Simulation summary

Calculations on LiCuSc2Se4 (space group I-42m, No. 121) with r2SCAN meta-GGA (remark: without LO-TO splitting) yield a highest optical phonon frequency at Γ of 317 cm-1.
Calculations on bismuth oxyselenide (space group I4/mmm, No. 139) (+1.5% shear, axes [001] and [110]) with PBE0 yield a theoretical band-gap energy of 1.77 eV.
With HSE06 hybrid DFT, we obtain for Na3InI2Cl4 (space group P-1, No. 2) ((001)-plane biaxial strain: +1%) a longest Cl bond length in the first coordination shell of 3.077 Å and an out-of-plane strain ε⊥ for the (001) orientation of -0.792 %.
With DFT (PBEsol), we obtain for SrHfPd2Al (space group I-4m2, No. 119) a ΔHf of -0.57 eV atom⁻¹.
Calculations on theta-aluminum(III) oxide with rev-vdW-DF2 yield a volume of 9.5 A^3/atom. Experiment gives it a volume of 9.37 Å³/atom (diffraction).
With HSE06 hybrid DFT, we obtain for BeCd4S2Se3 (space group Imm2, No. 44) a theoretical minimum vertical band gap of 1.874 eV.
With MS1, we obtain for Pb4CdHgS4Se2 (space group P1, No. 1) a harmonic mean of the directional hole effective masses of 0.463 mₑ.
With HISS, we obtain for Cu2InGaSe3S (space group P1, No. 1) a polycrystalline shear wave velocity of 2.361 km/s and a Debye temperature (elastic) of 279.1 K.
Calculations on Nb5Ru (space group P4/mmm, No. 123) with HSE06 hybrid DFT (remark: doubtful: it includes the strain energy of another functional's geometry) yield a ΔHf of -0.19 eV atom⁻¹.
With r2SCAN meta-GGA, we obtain for Sr5Se4Te (space group I4/m, No. 87) a ΔHf of -2.30 eV atom⁻¹.
With r2SCAN-L, we obtain for TiNb2Ga (space group P4/mmm) a volume of 16.8 A^3/atom.
With r2SCAN meta-GGA, we obtain for Lu2AlSn3O6 (space group C2/m, No. 12) a B0 of 127 GPa.
Calculations on ScBiO3 (space group C2/m) with r2SCAN meta-GGA yield a volume of 14.3 A^3/atom. When ScBiO3 (C2) is measured, the volume is 13.73 Å³/atom (diffraction).
With HSE06 hybrid DFT, we obtain for CsKAuP (space group P21/m, No. 11) a Γ-point frequency of the computational cell's topmost phonon branch of 303.1 cm-1.
With HSE06 hybrid DFT, we obtain for Zn2Cd2SeTe3 (space group C2, No. 5) a lowest zone-center optical phonon frequency (negative if imaginary) of 46.72 cm-1.
With DFT-LDA, we obtain for CeY3Ag2 (space group P4/mmm, No. 123) a volume of 23.8 A^3/atom.